Crystal & Symmetry & Case & expt. & Theory & Cell volume per atom [Å^3/atom] \\
\hline
LaYB$_{2}$O$_{6}$ & P$\bar{1}$, #2 & - & - & r²SCAN & 11.7 \\
CuGaAl & F-43m & - & - & r²SCAN & 15.6 \\
CuP$_{2}$O$_{6}$ & P2/c, #13 & - & CuP2O6 (C2/c): volume = 11.86 Å³/atom (diffraction) & r²SCAN+U+rVV10 & 11.9 \\
Ti$_{11}$IrO$_{24}$ & P2, #3 & - & - & r²SCAN+U & 10.3 \\
Sc4Ti15WN20 & P4/m & - & - & r²SCAN & 9.8 \\
Y6Al2N & Fm-3m & - & - & r²SCAN+rVV10 & 24.4 \\
CaAgSF & Pccm, #49 & - & - & r²SCAN & 17.3 \\
Mg$_{5}$Zn$_{2}$O$_{7}$ & Pmmn, #59 & - & - & r²SCAN & 9.4 \\
rhombohedral LaAlO$_{3}$ & - & - & volume = 11.05 Å³/atom (diffraction) & HSE & 10.8 \\
Cu$_{17}$AlP$_{9}$ & I$\bar{4}$m2, #119 & - & - & r²SCAN & 13.6 \\
Ga$_{5}$As$_{4}$ & I$\bar{4}$m2, #119 & - & - & r²SCAN+rVV10 & 22.7 \\
LiScU$_{2}$O$_{4}$Cl$_{8}$ & P$\bar{1}$, #2 & - & - & r²SCAN+rVV10 & 22.2 \\
K3Cu2Au12 & Cmmm & - & - & r²SCAN & 21.2 \\
defect chalcopyrite HgGa2S4 & I-4 & - & volume = 22.21 Å³/atom (diffraction) & r²SCAN+rVV10 & 22.4 \\
MgBeSi2N4 & Pc & - & - & r²SCAN+rVV10 & 9.4 \\
Zr$_{4}$Ni$_{3}$Ge & Pm, #6 & - & - & GGA-PBEsol & 16.9 \\
Na$_{4}$Ag$_{2}$MnCl$_{8}$ & I4/mmm, #139 & - & - & r²SCAN+rVV10 & 22.3 \\
TlVO$_{2}$F$_{2}$ & Cmcm, #63 & - & - & r²SCAN+rVV10 & 16.6 \\
RbHf$_{12}$B$_{27}$ & P6/mmm, #191 & - & - & r²SCAN & 10.6 \\
LaAu$_{2}$Si$_{2}$ & I4/mmm, #139 & - & volume = 19.15 Å³/atom (diffraction) & r²SCAN & 19.6 \\
Re$_{4}$IrN & P$\bar{6}$m2, #187 & - & - & r²SCAN & 12.9 \\
Na$_{2}$Sr$_{4}$CuZn$_{3}$AlSi$_{5}$ & R3m, #160 & - & - & r²SCAN+rVV10 & 22.8 \\
Cu6Ge5O14(CO4) & P-1 & - & - & r²SCAN+U & 16.1 \\
CuNi$_{40}$IrTe$_{32}$ & Pm, #6 & - & - & r²SCAN & 18.8 \\
Ba$_{5}$La$_{3}$Sb$_{6}$ & P2$_{1}$, #4 & - & - & r²SCAN+rVV10 & 37.1 \\
Sc$_{5}$PbB$_{8}$Bi & P3m1, #156 & - & - & r²SCAN+rVV10 & 13.3 \\
LaBi$_{3}$O$_{9}$ & P$\bar{3}$1m, #162 & - & - & r²SCAN+rVV10 & 15.4 \\
TlSrGe$_{4}$N$_{7}$ & P31c, #159 & treated as non-magnetic & - & r²SCAN & 13.1 \\
Zn$_{7}$Ge(SH)$_{16}$ & C2, #5 & - & - & r²SCAN & 17.4 \\
Co$_{47}$RuSi$_{23}$B & Pm, #6 & - & - & r²SCAN & 10.5 \\
Sr2HfSe4 & Pbam & - & - & r²SCAN+rVV10 & 27.9 \\
LiMgOF & P4/nmm & - & - & r²SCAN & 8.8 \\